DFT results

compound & symmetry & system & functional & remark & result & measured \\
\hline
SrZnO2 (strontium zincate) & Pnma & (001) slab, 16.9 Å film & PBEsol & - & calculated smallest direct gap 2.007 eV & SrZnO2 (Pnma): band gap 3.95 eV (nanostructure, optical absorption edge) \\
rhombohedral chromic chloride & - & 2D slab, 1 layer & optB88-vdW & - & ionization energy 6.84 eV & - \\
CaLa3Sn2 & P-3m1 & - & PET-MAD-S 1.6 (machine-learned potential) & - & bulk modulus 45 GPa & - \\
WFeCo2P2 & Pmn2_1 & (100) slab, 3.6 Å film & PBEsol & - & mean distance to the nearest neighbour 2.274 Å; distance between the film's outermost nuclei 2.273 Å; shortest distance between two atoms 2.188 Å & - \\
Ag2CoSn & F-43m & - & PBEsol & - & net magnetic moment 0.22 μB/atom & - \\
Li4PbSe2I2 & P4/mmm & - & PBE & doubtful & mean electronic relative permittivity 5.676; long-wavelength refractive index (mean over directions) 2.382 & - \\
Sb4Se3S3 & - & sheet & HSE06@PBE & - & calculated band gap 1.50 eV & - \\
ordered AlAs0.5P0.5 & P2_1/m & - & PBE & - & hole mass (harmonic mean over directions) 0.272 m_e; shear modulus (Hill average) 38.88 GPa; Young's modulus (Hill average) 97.66 GPa; highest zone-centre vibration of the computed cell 414.2 cm⁻¹; energy of mixing from AlP and AlAs in the R-3m structure 10.37 meV/atom; Poisson's ratio (Hill average) 0.256 & - \\
Ti4NbN5 & Immm & O substituting for N (site 3 of 3), 20% O & PBEsol & - & density of states within about 0.4 eV of the Fermi level 0.501 states/eV per atom & - \\
B1 lead monotelluride & - & (001) slab, 16.4 Å film & PBEsol & - & electron affinity 3.66 eV & PbTe (cubic, Fm-3m): electron affinity 4.6 eV (298 K) \\
InScAl2O6 & P2_1/c & - & PBEsol & - & formation energy -2.66 eV/atom & - \\
ordered Hf0.5Zr0.5N & C2/m & (010) slab, 4.8 Å film & PBEsol & - & mean distance to the nearest neighbour 2.190 Å; distance between the film's outermost nuclei 3.099 Å; shortest distance between two atoms 2.156 Å & - \\
CdBe3SSe3 & R3m & substitutional iodine on the sulfur site, 1 in 4 & r2SCANh & doubtful & net spin moment of the cell 0.000 μB; largest spin moment on one atom 0.000 μB & - \\
MgZrO3 (magnesium zirconium trioxide) & R3c & (11-20) slab, 8.0 Å film & HSE06@PBE & - & calculated band gap 5.27 eV & - \\
TiNbSiGe & Cm & (010) surface, 3.6 Å film & r2SCAN & - & density of states within about 0.2 eV of the Fermi level 0.649 states/eV per atom & - \\
SiGe & Pmma & (001) surface, 22.2 Å film, hydrogen-capped & PBEsol & - & calculated band gap 0.59 eV & Si0.5Ge0.5 (alloy, amorphous): optical gap 1.45 eV (film, hydrogenated a-Si,Ge:H, about 50 at.% Ge, glow discharge, Tauc plot) \\